How well do first-principles methods describe KGa2Cl7 (Pna21)?

Volume
- calculated, r2SCAN+rVV10: 27 Å³/atom
- experiment: 28.30 Å³/atom (diffraction)